Computed values

## Pb3CdS2Se2 in R3m, no. 160, +2.4% shear strain between [11-20] and [1-100]
HSE06 results
remark: without LO-TO splitting
top zone-centre optical mode: 236 cm^-1

## NbPd2Cu in P4/mmm
r²SCAN results
remark: without LO-TO splitting
top zone-centre optical mode: 202 cm^-1

## RbKNaBi in F-43m, no. 216
MACE-MPA-0 (machine-learned potential) results
remark: without LO-TO splitting
top zone-centre optical mode: 117 cm^-1

## α-nitrogen (N), at 4.5 GPa
r²SCAN+D3(BJ) results
remark: without LO-TO splitting
top zone-centre optical mode: 2434 cm^-1
experiment: N2 (Pa-3) at ambient pressure: highest zone-centre phonon 2328 cm⁻¹ (Raman)

## BeHgGeSe4 in I-4, no. 82
HSE06 results
remark: without LO-TO splitting
top zone-centre optical mode: 491 cm^-1

## MnZn2CoSe4 in P-42m, +0.75% uniaxial strain along [001]
r²SCAN results
remark: without LO-TO splitting
top zone-centre optical mode: 255 cm^-1

## Sc4Se3SCl4 in Fmm2, no. 42, -2% biaxial strain in the (001) plane
SevenNet-l3i5+D3(BJ) (machine-learned potential) results
remark: without LO-TO splitting
top zone-centre optical mode: 321 cm^-1

## CuGeSbTe in R3m, no. 160, on the lattice of CuGeAsTe
r²SCAN results
remark: without LO-TO splitting
top zone-centre optical mode: 271 cm^-1

## CuAgSb in P4/nmm, no. 129
PBEsol results
remark: without LO-TO splitting
top zone-centre optical mode: 181 cm^-1

## AlGa3TiO8 in Cm, no. 8, at 10 GPa
PBEsol results
remark: without LO-TO splitting
top zone-centre optical mode: 842 cm^-1

## Ru3Ni2 in Cmmm, no. 65
PBEsol results
remark: without LO-TO splitting
top zone-centre optical mode: 332 cm^-1

## HfZn3 in Pm-3m
r²SCAN results
remark: without LO-TO splitting
top zone-centre optical mode: 195 cm^-1

## TiWPtAl3 in Amm2, no. 38, -1% uniaxial strain along [010]
PBEsol results
remark: without LO-TO splitting
top zone-centre optical mode: 375 cm^-1

## RbAu3S2 in P-3m1
PBEsol results
remark: without LO-TO splitting
top zone-centre optical mode: 343 cm^-1

## TiPdAu in I4mm, -1.5% biaxial strain in the (110) plane
PBEsol results
remark: without LO-TO splitting
top zone-centre optical mode: 232 cm^-1

## PbTi2SnO6 in R3m, no. 160
HSE06 results
remark: doubtful: the cells may differ in a second way, such as a distortion that only some of them made, so their differences needn't come from the stated change; without LO-TO splitting
top zone-centre optical mode: 826 cm^-1

## Ba4ZnCd in Cmmm, no. 65
HSE06 results
remark: without LO-TO splitting
top zone-centre optical mode: 91 cm^-1

## PtRhCu2 in Fm-3m, no. 225
MACE-MPA-0 (machine-learned potential) results
remark: without LO-TO splitting
top zone-centre optical mode: 205 cm^-1

## CoRh2Pd in I-4m2
SevenNet-l3i5 (machine-learned potential) results
remark: without LO-TO splitting
top zone-centre optical mode: 189 cm^-1

## Si3P4 in P63/m
PBEsol results
remark: without LO-TO splitting
top zone-centre optical mode: 533 cm^-1
experiment: Si3P4 (P-43m): highest zone-centre phonon 494 cm⁻¹ (nanostructure, infrared absorption)

## Mg2Pb3 in R-3m, no. 166
r²SCAN results
remark: without LO-TO splitting
top zone-centre optical mode: 204 cm^-1

## Cs2PtI2Br2 in Pmm2, no. 25
r²SCAN results
remark: without LO-TO splitting
top zone-centre optical mode: 200 cm^-1

## VRh in P2/m, no. 10, -1% biaxial strain in the (001) plane
r²SCAN results
remark: without LO-TO splitting
top zone-centre optical mode: 296 cm^-1

## CrMoPd8 in P4/m, no. 83
PBEsol results
remark: not the ground state; without LO-TO splitting
top zone-centre optical mode: 223 cm^-1